DFT results

iron sulfarsenide (#14), -1.5% biaxial strain in the (001) plane
functional: HSE
remark: doubtful: the k-points may have missed a band edge, or a crossing of bands
calculated band gap: 1.5 eV
experiment: unstrained FeAsS (P21/c): band gap 0.78 eV

Ge₄S₅TeSe₂ (#8)
functional: r²SCAN
density: 4.701 g/cm³
mean distance to the nearest neighbour: 2.459 Å
lattice constant a: 12.08 Å
lattice constant b: 7.196 Å
lattice constant c: 7.172 Å
β of the conventional cell: 123.5 °

LaSb₅O₁₂ (#166), -1.2% biaxial strain in the (0001) plane
functional: revPBE
calculated band gap: 2.6 eV

W2S3Se (P3m1), at 4.5 GPa
functional: GGA-PBEsol
calculated smallest direct gap: 1.592 eV

Ga2Sn (P63/mmc)
functional: revTPSS
energy of formation: 0.0 eV/atom

GeSi₂N₄ (#11)
functional: GGA-PBEsol
calculated smallest direct gap: 3.775 eV

molybdenum disulphide, ultrathin sheet, on the lattice of MoSe2
functional: PBE0@PBE
calculated band gap: 2.1 eV

BaCaTi₂O₆ (#121)
functional: MACE-MPA-0 (machine-learned potential)
volume: 12 Å³/atom

ZrSi₃O₈ (#42), +3% biaxial strain in the (100) plane
functional: AM05
remark: doubtful
hole mass (harmonic mean over directions): 1.686 m_e

Pt₂NiGe₂ (#38), +1% uniaxial strain along [100]
functional: MACE-MPA-0 (machine-learned potential)
energy relative to the unstrained cell: 0.653 meV/atom
uniaxial stress, positive in tension: 1.341 GPa

Hg2SSe (P3m1)
functional: GGA-PBEsol
remark: doubtful
energy of formation: -0.2 eV/atom

InGaS₃ (#148), +0.75% uniaxial strain along [0001]
functional: MACE-MPA-0 (machine-learned potential)
volume: 21 Å³/atom

HfSnO₄ (#164)
functional: GGA-PBEsol
mean electron mass: 0.47 m_e

TaNbO₄ (#65)
functional: LAK
density of states within about 0.2 eV of the Fermi level: 0.440 states/eV per atom

HfTi₆C₂N₅ (#160), -3.6% biaxial strain in the (0001) plane
functional: GGA-PBEsol
density of states within about 0.4 eV of the Fermi level: 0.310 states/eV per atom
energy relative to the unstrained cell: 47.58 meV/atom
mean in-plane stress, positive in tension: -22.57 GPa

AlB2-type titanium diboride, +1.12% shear strain between [0001] and [1-100]
functional: GGA-PBE
density of states within about 0.2 eV of the Fermi level: 0.131 states/eV per atom
energy relative to the unstrained cell: 0.861 meV/atom
shear stress: 2.884 GPa

TiYAl₂O₆ (#123), at 20 GPa
functional: PET-OMat-S (machine-learned potential)
volume: 9 Å³/atom

MoSi (#65)
functional: GGA-PBEsol
remark: doubtful: it includes the strain energy of another functional's geometry
energy of formation: -0.1 eV/atom

RbVCl₃ (#194), +0.75% biaxial strain in the (0001) plane
functional: GGA-PBE
lattice constant a: 7.196 Å
lattice constant c: 6.229 Å
density: 2.886 g/cm³
mean distance to the nearest neighbour: 2.714 Å
shortest distance from Rb to its first shell of neighbours: 3.601 Å
longest distance from Rb to its first shell of neighbours: 3.818 Å
experiment: unstrained RbVCl3 (P63/mmc): a = 7.051, c = 5.985 Å (diffraction)

SrCaTi₂O₆ (#65), +1% biaxial strain in the (001) plane
functional: r²SCAN
energy relative to the unstrained cell: 2.345 meV/atom
mean in-plane stress, positive in tension: 3.186 GPa

La₂ScFeO₆ (#148)
functional: MACE-MPA-0 (machine-learned potential)
volume: 13 Å³/atom

GeTe, sheet, +0.5% biaxial strain in its plane
functional: GGA-PBEsol
energy relative to the unstrained cell: 0.319 meV/atom
mean in-plane stress, positive in tension: 0.329 N/m

FeCu₃Cd₁₀ (#194)
functional: GGA-PBE
net moment: 0.2 μB/atom

Ba₃HfTi₂O₉ (#25), +0.8% biaxial strain in the (001) plane
functional: WC
mean electron mass: 0.74 m_e